{"compound": "intermetallic Sc₃Pd₂Cu", "space_group": "P4/mmm, tetragonal", "method": "MACE-MPA-0 (machine-learned potential)", "remark": "without LO-TO splitting", "highest phonon wavenumber at q = 0 (without LO–TO splitting) [cm⁻¹]": 185}
{"compound": "Sc3BiSeTe5", "space_group": "Cm", "method": "M05-2X", "calculated direct band gap [eV]": 3.632}
{"compound": "LaLiO2", "space_group": "P63/mmc", "method": "PBEsol", "remark": "without LO-TO splitting", "highest phonon wavenumber at q = 0 (without LO–TO splitting) [cm⁻¹]": 851}
{"compound": "RbBe₂BO₃F₂", "space_group": "R32, rhombohedral", "method": "LDA+SOC", "atomic volume [Å³/atom]": 11.7, "experimental value": "volume = 12.53 Å³/atom (293 K, diffraction)"}
{"compound": "iron silicide FeSi", "space_group": "P6/mmm, hexagonal", "system": "on the lattice of FeGe", "method": "TM", "magnetic moment per atom [μB/atom]": 0.67, "experimental value": "unstrained FeSi (phase not stated): saturation moment per atom = 0.1 μB (5 K, disordered alloy, per Fe atom, magnetisation measurements)"}
{"compound": "tin silicide SnSi₃", "space_group": "Pmm2, orthorhombic", "method": "GFN1-xTB (tight binding)", "atomic volume [Å³/atom]": 24.0}
{"compound": "Pb₂SnGeP₄", "space_group": "I4̄, tetragonal", "method": "HSE06", "calculated direct band gap [eV]": 0.577, "reciprocal of the direction-averaged inverse hole effective mass [m₀]": 0.486}
{"compound": "monoclinic HfO₂", "system": "+2% biaxial strain in the (010) plane", "method": "PET-OMat-S (machine-learned potential)", "mean κ_lat (T = 300 K) [W/mK]": 6.716, "Tr(κ_L)/3 at 300 K with zero isotopic mass variance [W/mK]": 6.731, "experimental value": "unstrained HfO2 (monoclinic, P21/c): thermal conductivity = 1.14 W/(m K)"}
{"compound": "cesium magnesium gold sulfide CsMgAuS₂", "space_group": "Cmme, orthorhombic", "method": "PBEsol", "remark": "without LO-TO splitting", "highest phonon wavenumber at q = 0 (without LO–TO splitting) [cm⁻¹]": 371}
{"compound": "sodium lithium thallium iodide Na₂LiTlI₄", "space_group": "Cmmm, orthorhombic", "system": "-0.5% biaxial strain in the (010) plane", "method": "r²SCAN", "calculated direct band gap [eV]": 3.734}
{"compound": "Ca₂Au₂AsBi", "space_group": "P3m1, trigonal", "method": "PET-MAD-S 1.6 (machine-learned potential)", "formation enthalpy [eV atom⁻¹]": -0.83}
{"compound": "cesium osmium fluoride CsOsF₆", "space_group": "R3̄m, rhombohedral", "system": "+2.4% shear strain between [1-100] and [11-20]", "method": "HSE06", "mean NN distance [Å]": 2.039, "shortest F–X distance (X in the first shell) [Å]": 1.879, "largest F–ligand distance in the first coordination shell [Å]": 1.880}
{"compound": "intermetallic HfNbRh₆", "space_group": "P4/mmm, tetragonal", "method": "rev-vdW-DF2", "calculated bandgap energy [eV]": 0.00}
{"compound": "Sr₄AsP", "space_group": "Cmcm, orthorhombic", "method": "LDA", "formation enthalpy [eV atom⁻¹]": -0.90}
{"compound": "AgGaCl₃Br", "space_group": "P1, triclinic", "system": "+2% uniaxial strain along [100]", "method": "HSE06+BSE", "binding energy of the lowest zero-momentum exciton [eV]": 1.265, "optical gap (lowest bright exciton) [eV]": 3.474, "refractive index n at 589 nm with electron-hole interaction": 1.854}
{"compound": "PbCdSe2", "space_group": "R3m", "method": "r²SCAN", "density [g/cc]": 5.911, "mean NN distance [Å]": 2.750, "unit-cell edge length a [Å]": 4.362, "c [Å]": 48.84, "average Pb-site bond length (4 nearest neighbors) [Å]": 2.966}
{"compound": "intermetallic ZrNbRu₂", "space_group": "P4/mmm, tetragonal", "method": "r2SCAN+SOC", "near-Fermi-level density of states (DOS, window half-width ≈ 0.2 eV) [states/eV per atom]": 0.869, "average Fermi velocity [10⁵ m/s]": 3.407}
{"compound": "LiZnNO₄", "space_group": "I4̄, tetragonal", "method": "HSE06", "calculated direct band gap [eV]": 7.191}
{"compound": "ilmenite-type ZnTiO₃", "method": "HSE06+BSE", "binding energy of the lowest zero-momentum exciton [eV]": 0.539, "optical gap (lowest bright exciton) [eV]": 4.283, "refractive index n at 589 nm with electron-hole interaction": 2.326}
{"compound": "Ga2S5", "space_group": "C2/m", "method": "MACE-MPA-0+D3(BJ) (machine-learned potential)", "formation enthalpy [eV atom⁻¹]": -0.45}
{"compound": "silver tin fluoride Ag₃SnF₇", "space_group": "Cm, monoclinic", "method": "PBEsol+D3", "atomic volume [Å³/atom]": 13.8}
{"compound": "tantalum gallium phosphide TaGaP", "space_group": "P4/nmm, tetragonal", "method": "PBEsol", "near-Fermi-level density of states (DOS, window half-width ≈ 0.2 eV) [states/eV per atom]": 0.369}
{"compound": "HgAlSeI", "space_group": "P3m1, trigonal", "method": "DD-RSH-CAM", "calculated bandgap energy [eV]": 2.45}
{"compound": "InAl₂P₂Sb", "space_group": "I4̄m2, tetragonal", "system": "at 4 GPa", "method": "PBEsol+D3", "calculated direct band gap [eV]": 0.903}